Simulation summary

## TiFeN (#129), spins up-down-up-down
sX-LDA results
magnetization M: 0.0 μB/atom

## Ti8C2N3 (#12), at 12 GPa
LAK results
electronic DOS in a window of about ±0.4 eV centered on the Fermi energy: 0.470 states/eV per atom

## CSe2 (#136), at 3 GPa
DFT-LDA results
CBM effective mass: 0.48 m₀

## Nb2AuC (#194), +1% biaxial strain in the (11-20) plane
MS-B86bl results
electronic DOS in a window of about ±0.2 eV centered on the Fermi energy: 0.522 states/eV per atom

## PbNbS3 (#221)
HSE results
remark: doubtful: it includes the strain energy of another functional's geometry
formation energy per atom: -0.6 eV atom⁻¹

## ZrSiO4 (#166)
LAK results
cell volume per atom: 10 Å^3/atom
expt.: ZrSiO4 (I41/amd): volume = 10.94 Å³/atom (diffraction)

## Co8Ru (#139)
r²SCAN results
remark: doubtful: two programs disagree under PBEsol
electronic DOS in a window of about ±0.2 eV centered on the Fermi energy: 0.678 states/eV per atom
spin polarization near the Fermi level: -52.67 %

## Ga3Al2P4Sb (#44), +3% biaxial strain in the (001) plane
MN15 results
computed band gap E_g: 2.7 eV

## Sr6TaO8 (#225)
GGA-PBEsol results
cell volume per atom: 17 Å^3/atom

## Au3Ga3S3Te2Se (Cm)
GGA-PBEsol results
electronic DOS in a window of about ±0.4 eV centered on the Fermi energy: 0.256 states/eV per atom

## HfZrV6Ge4 (#38), +2.4% biaxial strain in the (001) plane
r²SCAN results
remark: doubtful: the average over energy may be far from the value at the Fermi level itself, and can even change the other way
electronic DOS in a window of about ±0.4 eV centered on the Fermi energy: 0.536 states/eV per atom

## K2CeAg2S4 (#12), -1.5% uniaxial strain along [001]
r²SCAN results
a-axis lattice constant: 14.96 angstrom
b lattice parameter: 4.142 angstrom
cell parameter along the c axis: 7.534 angstrom
theoretical density: 4.263 g/cc
average distance from each atom to its closest neighbor: 2.708 angstrom
shortest bond length from Ce to its first coordination sphere: 2.765 angstrom

## Ag2CoSiTe4 (#121), +0.8% biaxial strain in the (001) plane
vdW-DF-cx results
electronic DOS in a window of about ±0.2 eV centered on the Fermi energy: 0.563 states/eV per atom
spin polarization near the Fermi level: -60.86 %
largest local spin magnetic moment μ_spin: 2.156 μB

## Gd2B3C2 (#65)
PBEsol+U results
electronic DOS in a window of about ±0.2 eV centered on the Fermi energy: 0.292 states/eV per atom
spin polarization near the Fermi level: -3.23 %
largest local spin magnetic moment μ_spin: 6.915 μB

## CaBi4O6Br2 (#139)
rVV10 results
K_0: 48 GPa

## GaIn3P2Sb2 (#38)
HISS results
cell volume per atom: 28 Å^3/atom

## In8C4S2TeSe (#44)
GGA-PBEsol results
cell volume per atom: 18 Å^3/atom

## W2MoSiC4 (#156), P3m1 order with 20% unlike pairs
OFR2 results
electronic DOS in a window of about ±0.4 eV centered on the Fermi energy: 0.514 states/eV per atom

## Li4HfS4 (#121)
r²SCAN results
remark: without LO-TO splitting
highest phonon wavenumber at q = 0 (without LO–TO splitting): 448 1/cm

## Cu2ZnGaTe4 (C2)
DFT-LDA results
electronic DOS in a window of about ±0.4 eV centered on the Fermi energy: 0.438 states/eV per atom

## ScPt6Ag (#123), -0.8% biaxial strain in the (001) plane
HSE results
electronic DOS in a window of about ±0.2 eV centered on the Fermi energy: 0.732 states/eV per atom
strain-induced change in total energy: 1.664 meV per atom
mean in-plane normal stress in the tension-positive convention: -2.423 GPa

## Y2Pd2In (P4/mbm), on the lattice of Np2Pd2In
HSE results
computed band gap E_g: 0.0 eV

## HfRuGe (P-6m2)
PET-OMAD-S (machine-learned potential) results
cell volume per atom: 16 Å^3/atom

## W4S4Te3Se (#8), -0.8% uniaxial strain along [010]
r2SCAN+D3(BJ) results
maximum distance from W to its first-shell neighbors: 2.698 angstrom
average transverse strain: 0.142 %

## C9H5N (#2), +0.75% biaxial strain in the (001) plane
PET-OMAD-S+D3(BJ) (machine-learned potential) results
cell volume per atom: 11 Å^3/atom
expt.: unstrained C9H5N (P-1): volume = 11.57 Å³/atom (173 K, diffraction)

## Te3Se4 (#12), at 3 GPa
rev-vdW-DF2 results
electronic DOS in a window of about ±0.2 eV centered on the Fermi energy: 0.331 states/eV per atom

## LiCa2AgCl6 (#146), at 2 GPa
LAK results
median energy of optical excitations: 10.08 eV

## Co2Ag2Cu (#107)
HSE results
remark: doubtful: it includes the strain energy of another functional's geometry
formation energy per atom: 0.1 eV atom⁻¹

## Au9CuNi2 (Cmmm)
GGA-PBEsol results
remark: without LO-TO splitting
highest phonon wavenumber at q = 0 (without LO–TO splitting): 215 1/cm

## Au7In2Ga2 (#12), -1.5% biaxial strain in the (001) plane, other dimensions held
r²SCAN results
electronic DOS in a window of about ±0.4 eV centered on the Fermi energy: 0.264 states/eV per atom

## B1 InN, on the lattice of HfN
CHGNet 0.3.0 (machine-learned potential) results
K_0: 333 GPa
expt.: InN (rock-salt, Fm-3m): bulk modulus = 163 GPa (high-pressure phase, zero-pressure value, energy-dispersive XRD)

## AgCuAlInSe4 (I-4)
GGA-PBEsol results
lowest optical-branch frequency at the BZ center (negative for an imaginary mode): 42.06 1/cm